In experiments on Fe3N (P6322), the saturation moment per atom is 1.5 μB (spontaneous magnetisation). Within r²SCAN, ε-triiron nitride (parallel spins) is found to have a net magnetic moment μ of 1.85 Bohr magnetons per atom.
V2WSi6 (space group #21) was studied in rMS-RPBEl (remark: doubtful: it includes the strain energy of another functional's geometry), where its formation enthalpy equals -0.41 eV per atom.